DFT results

## GeTaVS6, two-dimensional structure, +3% uniaxial strain in its plane, at right angles to a shortest lattice vector
SCAN results
electron affinity (EA): 5.49 eV

## La4Fe3Sb8 (P-4m2, no. 115)
DFT-PBE results
formation energy per atom: -0.63 eV/atom

## InAlSb2 (I-42d, no. 122), +2% biaxial strain in the (001) plane
PET-MAD-S 1.6+D3(BJ) (machine-learned potential) results
remark: without LO-TO splitting
highest optical phonon frequency at Γ: 305 cm⁻¹

## alpha-quartz SiO2
MACE-MPA-0 (machine-learned potential) results
V/N: 13.4 Å3/atom
measured: volume = 12.54 Å³/atom (diffraction)

## Ga5AlN6 (P3m1, no. 156), -1.5% biaxial strain in the (0001) plane, other dimensions held
DFT-PBEsol results
calculated band gap Eg: 2.24 eV

## ScInGa2O6 (R3, no. 146), R3 order with 100% unlike pairs
DFT-PBEsol results
V/N: 10.8 Å3/atom

## BaSrNb2O6 (P4/mmm, no. 123)
DFT-PBE results
calculated band gap Eg: 0.00 eV

## Ce2GaSb4As (I4mm, no. 107)
DFT-r2SCAN results
length of lattice vector a: 4.430 Å
lattice constant c: 20.16 Å
ρ_calc: 7.652 g/cm³
average nearest-neighbor distance ⟨dNN⟩: 3.129 Å
shortest As nearest-neighbour distance: 3.133 Å
first-shell As bond distance (max.): 3.504 Å

## TaAl2 (Fm-3m)
DFT-PBE results
softest optical mode frequency at q = 0 (negative if unstable): 228.0 cm⁻¹

## cementite-type Ni3C, +3.6% uniaxial strain along [001], other dimensions held
DFT-PBEsol results
N(E) within ~0.4 eV of EF: 0.729 states/eV per atom
strain energy: 12.36 meV atom⁻¹
σ (uniaxial, tension positive): 11.82 GPa

## SnS2, two-dimensional structure
HSE06@PBE results
IP: 7.31 eV

## gamma-GaSe (R3m, no. 160)
vdW-DF-C09 results
energy relative to the P63mc phase: -1.15 meV atom⁻¹

## Ga2PAs (P-4m2, no. 115), +0.75% shear strain between [110] and [001]
GW (G0W0@PBEsol) results
calculated band gap Eg: 1.49 eV
measured: unstrained Ga2PAs (alloy, F-43m): band gap = 2.0 eV (300 K)

## Zn2SO4 (P2/c, no. 13), +0.75% biaxial strain in the (001) plane
PBE0@PBE results
calculated band gap Eg: 4.28 eV

## Sn5Si6 (C2/c, no. 15), at 4 GPa
PET-OMat-S (machine-learned potential) results
V/N: 21.0 Å3/atom

## MgCdZn2O4 (P3m1, no. 156)
r²SCAN0 results
calculated smallest direct gap: 3.016 eV

## InGa3Se3S (P3m1), +4.5% shear strain between [11-20] and [0001]
r²SCAN+rVV10 results
calculated smallest direct gap: 0.934 eV

## calcite-type InBO3, -4.5% biaxial strain in the (10-10) plane, other dimensions held
DFT-r2SCAN results
mh* (harmonic average over directions): 1.339 m_e
half-trace of the in-plane stress tensor (compression negative): -21.65 GPa

## Gd2Au2GaAs (P-6m2, no. 187)
DFT-r2SCAN results
remark: doubtful
spin polarisation in the vicinity of the Fermi level: 36.33 %

## TiPd3Si3Ge (Pm, no. 6)
vdW-DF-cx results
N(E) within ~0.2 eV of EF: 0.499 states/eV per atom

## CdMgTe2 (P4/mmm, no. 123)
DFT-PBEsol results
ρ_calc: 6.170 g/cm³
average nearest-neighbor distance ⟨dNN⟩: 2.973 Å
length of lattice vector a: 4.204 Å
lattice constant c: 5.968 Å
mean distance between the magnesium site and the 6 closest atoms: 2.976 Å

## Mg2ZrTiS6 (R3)
DFT-PBE results
mh* (harmonic average over directions): 0.635 m_e
isotropic shear modulus μ (Hill approximation): 31.53 GPa
Young's modulus (Voigt–Reuss–Hill average): 82.58 GPa
second-order elastic constant C11: 120.5 GPa
second-order elastic constant C12: 55.75 GPa

## CrGaS2Br2 (Pmm2)
HSEsol results
calculated band gap Eg: 1.49 eV

## cadmoindite (CdIn2S4)
DFT-PBEsol results
electron effective mass m*: 0.11 m_e
measured: electron mass = 0.17 m_e (Faraday effect)

## M-YTaO4
DFT-PBE results
calculated smallest direct gap: 4.197 eV
measured: band gap = 5.0 eV (transmittance)

## Sb2Se2Te, two-dimensional structure
HSE06@PBE results
calculated smallest direct gap: 1.336 eV

## NbIr3 (Pm-3m)
RPBE results
V/N: 15.2 Å3/atom
measured: volume = 14.75 Å³/atom (diffraction)

## Ti4CN3 (C2/m, no. 12), +1.6% uniaxial strain along [100], other dimensions held
optB88-vdW results
N(E) within ~0.2 eV of EF: 0.377 states/eV per atom

## NaAgClBr (R3m)
DFT-PBE results
electron effective mass m*: 0.31 m_e

## Cd2SSe (P63mc, no. 186), on the lattice of Hg2SSe
DFT-PBEsol results
average nearest-neighbor distance ⟨dNN⟩: 2.580 Å
mean distance between the cadmium site and the 4 closest atoms: 2.609 Å

## pyrophanite (MnTiO3) (R-3)
DFT-PBE results
net magnetic moment μ: 1.00 μ_B/atom

## TiVO4 (I-4m2, no. 119), -1% uniaxial strain along [001]
PBE+U results
N(E) within ~0.2 eV of EF: 0.598 states/eV per atom
spin polarisation in the vicinity of the Fermi level: 100 %
maximum site-projected spin moment: 1.128 Bohr magnetons